Ta2Pb (space group I4/mmm) was studied in GGA-PBEsol, where its average volume per atom equals 19.4 Å³/atom. Within HSE, Cu2GeS3 (space group Imm2) (-1.5% uniaxial strain along [010]) (remark: doubtful) is found to have a calculated band-gap energy of 0.75 eV. In the lab, unstrained Cu2GeS3 (Cc) shows a band gap of 1.59 eV (exciton photoluminescence).